spinel GeCu2O4 (I41/amd): calculated and measured properties

### Lattice constant c
| source | value | notes |
|---|---|---|
| measured | 9.362 Å | 50 K, neutron powder diffraction |
| r2SCAN | 9.773 Å | calculated |

### Lattice constant a
| source | value | notes |
|---|---|---|
| measured | 5.594 Å | 50 K, neutron powder diffraction |
| measured | 5.593 Å | hausmannite type, X-ray diffraction |
| r2SCAN | 5.571 Å | calculated |
| PBEsol | 5.583 Å | calculated |